Computed values

## InI, sheet, +1% uniaxial strain in its plane, at right angles to a shortest lattice vector
GLLB-SC results
calculated band gap: 3.5 eV

## collapsed tetragonal calcium iron arsenide [I4/mmm, No. 139], under biaxial strain of -2.4% in the (110) plane, other dimensions fixed
WC results
calculated band gap: 0.0 eV

## ordered SrZr0.5Ti0.5O3 [Amm2, No. 38], at 4 gigapascals
GGA-PBEsol results
calculated band gap: 2.6 eV

## stannite Cu2CdSnSe4 [I-42m]
HSE results
calculated band gap: 0.6 eV
expt.: band gap 0.96 eV